Computed values

Q: What does PET-MAD-S 1.6 (machine-learned potential) give for Cu2S (space group I41/amd) (+2.25% biaxial strain in the (001) plane)?
A: The volume is 15.4 Å³/atom.
In the lab, unstrained Cu2S (P43212) shows a volume of 15.02 Å³/atom (diffraction).

Task: estimate the DFT-PBE result for rhombohedral BaYbPBr (space group R3m) (-1.2% uniaxial deformation along [0001]).
Answer: volume 32.0 Å³/atom

Task: estimate the PET-MAD-S 1.6 (machine-learned potential) result for hexagonal tin (space group P6<sub>3</sub>/mmc).
Answer: volume 35.6 Å³/atom
In the lab, Sn (I41/amd) shows a volume of 27.05 Å³/atom (diffraction).

Q: What does DFT-PBEsol give for monoclinic Co<sub>3</sub>Ni<sub>2</sub>Si<sub>10</sub> (space group C2/m)?
A: The volume is 12.6 Å³/atom.

Q: What does EAM (force field) give for orthorhombic cobalt (space group Cmcm)?
A: The volume is 12.0 Å³/atom.
As measured, Co (Fm-3m) has a volume of 11.17 Å³/atom (diffraction).

Q: What does GFN1-xTB (tight binding) give for orthorhombic W<sub>3</sub>MoSe<sub>8</sub> (space group Pmm2)?
A: The volume is 19.0 Å³/atom.

Task: estimate the GFN1-xTB (tight binding) result for monoclinic GeSi<sub>5</sub>N<sub>8</sub> (space group Pm) ((010) biaxial strain, ε = +3%).
Answer: volume 12.1 Å³/atom

Q: What does r²SCAN+rVV10 give for trigonal GeSb<sub>4</sub>Te<sub>4</sub> (space group P-3m1)?
A: The volume is 31.0 Å³/atom.

Q: What does optB88-vdW give for Pb2SSe (space group P4/mmm)?
A: The volume is 29.4 Å³/atom.

Q: What does DFT-r2SCAN give for ThPb2 (space group P4/nmm)?
A: The volume is 31.2 Å³/atom.

Q: What does PET-MAD-S 1.6 (machine-learned potential) give for trigonal Ti<sub>3</sub>Ta<sub>2</sub>NbC<sub>6</sub> (space group P3m1)?
A: The volume is 10.7 Å³/atom.

Q: What does CHGNet 0.3.0 (machine-learned potential) give for antifluorite rubidium sulfide (space group Fm-3m)?
A: The volume is 39.8 Å³/atom.
Measurements on Rb2S (Fm-3m) find a volume of 37.31 Å³/atom (diffraction).

Task: estimate the DFT-PBE result for Si3Ge3N8 (space group Pm).
Answer: volume 11.6 Å³/atom

Q: What does PET-MAD-S 1.6+D3(BJ) (machine-learned potential) give for 33R-silicon carbide (space group R3m) (+0.5% uniaxial deformation along [1-100])?
A: The volume is 10.3 Å³/atom.
Measurements on unstrained SiC (P3m1) find a volume of 10.33 Å³/atom (diffraction).

Task: estimate the PBE+D3(BJ) result for hexagonal MoReS<sub>4</sub> (space group P-6m2).
Answer: volume 17.0 Å³/atom

Q: What does SevenNet-0 (machine-learned potential) give for rhombohedral Co<sub>4</sub>GeSi<sub>3</sub> (space group R3) (at 4 GPa)?
A: The volume is 11.0 Å³/atom.

Q: What does DFT (LDA) give for monoclinic In<sub>2</sub>YAl<sub>3</sub>N<sub>6</sub> (space group Cm)?
A: The volume is 12.8 Å³/atom.

Q: What does PBE+D3 give for rhombohedral MgZnO<sub>2</sub> (space group R-3m) (-1.2% uniaxial deformation along [0001])?
A: The volume is 9.6 Å³/atom.

Q: What does SevenNet-0 (machine-learned potential) give for orthorhombic manganese(III) phosphate (space group Cmcm) ((001) biaxial strain, ε = +2%)?
A: The volume is 11.6 Å³/atom.

Task: estimate the DFT-PBE result for monoclinic Au<sub>3</sub>InSb (space group P2/m).
Answer: volume 23.2 Å³/atom

Q: What does DFT-PBE give for orthorhombic Ge<sub>4</sub>Si (space group Imma)?
A: The volume is 23.3 Å³/atom.

Task: estimate the DFT-PBE result for monoclinic Ni<sub>3</sub>Cu<sub>5</sub> (space group P2/m) ((010) biaxial strain, ε = +1.5%).
Answer: volume 11.7 Å³/atom

Task: estimate the PET-OMat-S (machine-learned potential) result for HfTi2NiSi4 (space group Pm) (-0.5% uniaxial strain along [001]).
Answer: volume 14.8 Å³/atom

Q: What does DFT (LDA) give for orthorhombic Ti<sub>2</sub>GaAl (space group Pmm2) (+1.5% uniaxial deformation along [100])?
A: The volume is 15.1 Å³/atom.

Q: What does DFT-PBEsol give for orthorhombic AgAuO (space group Cmme) (at 2.5 GPa)?
A: The volume is 16.5 Å³/atom.

Q: What does DFT-PBEsol give for monoclinic Ta<sub>4</sub>Ti<sub>3</sub>C<sub>7</sub> (space group Cm) ((001) biaxial strain, ε = -1%)?
A: The volume is 10.4 Å³/atom.

Task: estimate the DFT-PBE result for Pd4Se3S5 (space group R3) (-1.6% biaxial strain in the (0001) plane).
Answer: volume 18.7 Å³/atom

Task: estimate the rev-vdW-DF2 result for trigonal Sn<sub>3</sub>PtSe<sub>8</sub> (space group P-3m1) ((0001) biaxial strain, ε = +1.6%).
Answer: volume 24.9 Å³/atom

Q: What does MS2 give for rhombohedral Al<sub>2</sub>PAs (space group R3m) (+1% uniaxial deformation along [0001])?
A: The volume is 21.8 Å³/atom.

Task: estimate the PBE+D3(BJ) result for CuPt-ordered InGaP<sub>2</sub> (space group R3m) ((0001) biaxial strain, ε = +1.5%).
Answer: volume 23.5 Å³/atom

Q: What does DFT-PBEsol give for monoclinic CdZn<sub>3</sub>O<sub>4</sub> (space group Pm)?
A: The volume is 12.9 Å³/atom.

Q: What does PET-MAD-S 1.6+D3(BJ) (machine-learned potential) give for yellow indium(III) iodide ((001) biaxial strain, ε = +3%)?
A: The volume is 44.2 Å³/atom.